Calculated properties

r2SCAN+rVV10 run on Gd2CuO4 (I4/mmm) finished: lattice parameter a = 3.869 Å, unit cell dimension c = 11.798 Å [observed: a = 3.89, c = 11.85 Å (tetragonal)]
vdW-DF2 run on L12 PdCu₃ (Pm-3m) finished: lattice parameter a = 3.850 Å [observed: a = 3.722 Å (L1_2)]
r2SCANh run on C15 LaRh₂ finished: lattice parameter a = 7.629 Å [observed: a = 7.647 Å (diffraction)]
PBE+D3 run on AuCu3-type UAl₃ finished: lattice parameter a = 4.220 Å [observed: a = 4.254 Å (ordered Cu3Au type)]
SCAN run on orthorhombic ZnSiN₂ finished: lattice parameter a = 5.226 Å, b-axis length = 6.238 Å, unit cell dimension c = 5.016 Å [observed: a = 5.246, b = 6.28, c = 5.022 Å (powder XRD, on the paper's own axes)]
vdW-DF-cx run on tetragonal TlInSe₂ (I4/mcm) finished: lattice parameter a = 7.984 Å, unit cell dimension c = 6.850 Å [observed: a = 8.064, c = 6.833 Å (diffraction)]
B3LYP run on cubic Ni₂MnGa (Fm-3m) finished: lattice parameter a = 5.908 Å [observed: a = 5.825 Å (cubic L2_1 Heusler austenite, powder, neutron diffraction)]
LAK run on hcp Tm finished: lattice parameter a = 3.574 Å, unit cell dimension c = 5.778 Å [observed: a = 3.538, c = 5.558 Å (hcp)]
vdW-DF2 run on monoclinic Bi₇O₅F₁₁ (C2) finished: lattice parameter a = 13.785 Å, b-axis length = 5.733 Å, unit cell dimension c = 9.471 Å, β = 96.27 deg [observed: a = 13.524, b = 5.529, c = 9.189 Å (293 K, powder X-ray diffraction, on the paper's own axes)]
vdW-DF2 run on monoclinic Na₂CdGe₂Se₆ (Cc) finished: lattice parameter a = 7.752 Å, b-axis length = 13.714 Å, unit cell dimension c = 12.704 Å, β = 97.94 deg
PBEsol run on cubic Dy₂O₃ (Ia-3) finished: lattice parameter a = 10.545 Å [observed: a = 10.65 Å (D5_3 (bixbyite type), diffraction)]
HSE06+D3 run on beryllonite (NaBePO₄) finished: lattice parameter a = 8.047 Å, b-axis length = 7.701 Å, unit cell dimension c = 16.190 Å, β = 119.76 deg
vdW-DF2 run on chalcopyrite CuFeS₂ finished: lattice parameter a = 5.426 Å, unit cell dimension c = 10.689 Å [observed: a = 5.25 Å (chalcopyrite)]
revPBE run on monoclinic Zn₂P₂S₆ (C2/m) (remark: it relaxed far from the starting structure) finished: lattice parameter a = 6.073 Å, b-axis length = 10.520 Å, unit cell dimension c = 9.470 Å, β = 107.57 deg [observed: a = 5.97 Å (on the paper's own axes)]
RPBE run on orthorhombic InBr (Cmcm) (remark: it relaxed far from the starting structure) finished: lattice parameter a = 4.859 Å, b-axis length = 17.141 Å, unit cell dimension c = 4.885 Å [observed: a = 4.46, b = 12.39, c = 4.73 Å (diffraction, on the paper's own axes)]
vdW-DF-cx run on Sb5O7I (P21/c) finished: lattice parameter a = 6.739 Å, b-axis length = 12.524 Å, unit cell dimension c = 13.321 Å, β = 121.28 deg
revTPSS run on orthorhombic Bi₂I₄O₁₃ (P2₁2₁2₁) finished: lattice parameter a = 5.757 Å, b-axis length = 12.361 Å, unit cell dimension c = 16.978 Å [observed: a = 5.683, b = 12.394, c = 16.849 Å (163 K, diffraction, on the paper's own axes)]
rev-vdW-DF2 run on B33 ZrPt finished: lattice parameter a = 3.429 Å, b-axis length = 10.364 Å, unit cell dimension c = 4.289 Å
PBE0 run on NaCl-type NaH finished: lattice parameter a = 4.805 Å [observed: a = 4.89 Å (rock salt)]
rVV10 run on CaGeO₃ perovskite (Pnma) finished: lattice parameter a = 5.405 Å, b-axis length = 7.575 Å, unit cell dimension c = 5.347 Å [observed: a = 5.27 Å (single crystal, 295 K, single-crystal XRD, on the paper's own axes)]
r2SCAN+rVV10 run on cubic Co₃O₄ (Fd-3m) finished: lattice parameter a = 8.023 Å [observed: a = 8.11 Å (spinel)]
PBE0 run on corundum-type Co₄Nb₂O₉ finished: lattice parameter a = 5.169 Å, unit cell dimension c = 14.091 Å [observed: a = 5.168, c = 14.127 Å (corundum-type trigonal, 300 K, X-ray powder diffraction)]
HSEsol run on orthorhombic Rh₂Si (Pnma) finished: lattice parameter a = 5.303 Å, b-axis length = 3.896 Å, unit cell dimension c = 7.352 Å [observed: a = 5.41, b = 3.93, c = 7.38 Å (X-ray diffraction, on the paper's own axes)]
LDA run on cubic Li₂Pt₃B (P4₃32) finished: lattice parameter a = 6.702 Å [observed: a = 6.755 Å]